Within r²SCAN+rVV10, the (110) facet of cubic MgRhSb (magnesium rhodium antimonide) (space group F-43m) is found to have a WF of 4.22 eV.
The (213) surface of Nb5Si3 (space group I4/mcm) was studied in RPBE, where its E_ad of O using RPBE equals -2.46 eV.
Within DFT-r2SCAN, Mo2InB2 (space group I-4m2) is found to have a cell volume per atom of 13.2 Å³/atom.
hexagonal KSc24Te27 (potassium scandium telluride) (space group P-62m) was studied in r²SCAN+rVV10, where its theoretical density equals 5.26 g/cm³, its energy relative to the most stable decomposition products equals 24 meV per atom, its cohesive energy equals 4.65 eV/atom and its N(E_F) equals 0.54 per eV per atom.
Within DFT-r2SCAN, monoclinic FeGeO3 (space group C2/m) is found to have a theoretical density of 5.22 g/cm³, an energy relative to the most stable decomposition products of 94 meV per atom and a cohesive energy of 4.99 eV/atom.
LaTh2C6 (space group C2/c) was studied in DFT-r2SCAN, where its shear modulus μ equals 46 GPa and its elastic modulus (E) equals 120 GPa.
Within DFT-r2SCAN, NdCu3Ni4O12 (space group R-3) is found to have a shear modulus μ of 64 GPa and an elastic modulus (E) of 173 GPa.
Within DFT-r2SCAN, orthorhombic K2SiO3 (space group Cmce) is found to have a cell volume per atom of 15.7 Å³/atom. Experiment gives K2SiO3 (P21/c) a volume of 16.80 Å³/atom (diffraction).
Within DFT-r2SCAN, monoclinic intermetallic VAl4 (space group P2_1/m) is found to have an E_f of -0.23 eV/atom.
The (110) surface of Heusler Pd2TiAl (space group Fm-3m) was studied in DFT-r2SCAN, where its WF equals 4.27 eV.
Within DFT-r2SCAN, hexagonal intermetallic SrPd2Sn (space group P6_3/mmc) is found to have a theoretical density of 7.28 g/cm³, a cohesive energy of 4.05 eV/atom and a N(E_F) of 0.507 per eV per atom.
Within DFT-HSE06, KSnP (space group P63mc) is found to have a calculated band gap E_g of 1.43 eV.
The (11-20) facet of hexagonal intermetallic NdNiAl (space group P-62m) (nonmagnetic calculation) was studied in DFT-r2SCAN, where its surface energy per unit area equals 1.28 J/m^2.
triclinic Sr16AcBi8Sc7O48 (space group P-1) was studied in DFT-HSE06, where its theoretical density equals 6.48 g/cm³ and its energy relative to the most stable decomposition products equals 17 meV per atom.
Within DFT-r2SCAN, ScFe4B (space group P6/mmm) is found to have a bulk modulus B_0 of 162 GPa.
Within r²SCAN+rVV10, cubic intermetallic ZrTaRu2 (space group Fm-3m) is found to have an E_f of -0.51 eV/atom.
Within DFT-r2SCAN, CeSi2 (space group I41/amd) (no spin) is found to have a shear modulus μ of 45.5 GPa and an elastic modulus (E) of 118 GPa.
tetragonal HfGeO4 (space group I4_1md) was studied in r²SCAN, of the electrons alone, at long wavelengths, where its refractive index n equals 2.092 and its optical birefringence equals 0.096.
Within DFT-r2SCAN, the (01-12) facet of rhombohedral Cs3BS3 (space group R-3c) is found to have an ionisation potential from a semi-local functional of 3.80 eV and an E_vac − E_CBM (semilocal DFT) of 1.17 eV.
Within DFT-r2SCAN, the (114) facet of tetragonal Ni5B3 (nickel boride) (space group I4/mcm) (nonmagnetic calculation) is found to have a surface energy per unit area of 2.31 J/m^2.
cubic BaMg3ZnTe5 (barium magnesium zinc telluride) (space group P2_13) was studied in r²SCAN+rVV10, where its calculated direct gap E_g^dir equals 2.48 eV.
Within PBEsol ΔSCF, scaled to measurement, tetragonal Ba2SrH4(CN2) (space group P4/mbm) is found to have an estimated lowest 4f→5d absorption energy of Ce³⁺ of 2.09 eV.
tetragonal Li2CuAlP2 (lithium copper aluminum phosphide) (space group P-4m2) was studied in DFT-HSE06, where its E_f equals -0.65 eV/atom.
Within DFT-r2SCAN, monoclinic Mg11V10O21 (magnesium vanadium oxide) (space group Cm) is found to have an E_f of -2.61 eV/atom.
Within r²SCAN+U+rVV10, Cu(NO3)2 (space group Pmn21) is found to have a theoretical density of 2.80 g/cm³ and an energy relative to the most stable decomposition products of -74 meV per atom.
Within DFT-r2SCAN, the (100) facet of monoclinic CaNiGe (calcium nickel germanide) (space group P2_1/c) (nonmagnetic calculation) is found to have a surface energy per unit area of 0.77 J/m^2.
trigonal KSr2NClF (space group P3m1) was studied in HSEsol, where its calculated band gap E_g equals 2.57 eV.
Within DFT-r2SCAN, the (110) facet of triclinic Zn15Hf16OsO48 (zinc hafnium osmium oxide) (space group P1) (remark: may be polar) is found to have a surface energy per unit area of 1.65 J/m^2.
tetragonal AlPO4 (space group P-42_1c) was studied in DFT-r2SCAN, where its E_f equals -2.83 eV/atom. Experimentally, AlPO4 (phase not stated) has a formation enthalpy of -1733.8 kJ/mol, or -2.9949 eV/atom (single crystal, 298 K).
Within DFT-r2SCAN, monoclinic Cs2TeBrClF4 (space group C2/c) is found to have a shear modulus μ of 5 GPa and an elastic modulus (E) of 12 GPa.
Within DFT-r2SCAN, the (10-10) facet of trigonal Ba2SrMgSi2O8 (space group P-3m1) (remark: perhaps lowered by a distortion) is found to have a surface energy per unit area of 0.95 J/m^2.
The (114) surface of Ta3NbW2Re4 (space group I4/mmm) was studied in DFT-r2SCAN, where its surface energy per unit area equals 3.80 J/m^2.